Formula	Symmetry	System	Theory	Remark	Maximum zone-center phonon frequency (no LO-TO splitting) [1/cm]	measured
WS2	-	2D slab, +2% biaxial strain in its plane	r²SCAN	without LO-TO splitting	430	-
zinc-blende InAs	-	-	SevenNet-l3i5 (machine-learned potential)	without LO-TO splitting	197	highest zone-centre phonon = 217.3 cm⁻¹ (zinc blende, 300 K, Raman)
InBi	Fm-3m, #225	-	GGA-PBEsol	without LO-TO splitting	95	-
SnPtS4	P2/m	-0.5% biaxial strain in the (100) plane	PBE+D3(BJ)	without LO-TO splitting	334	-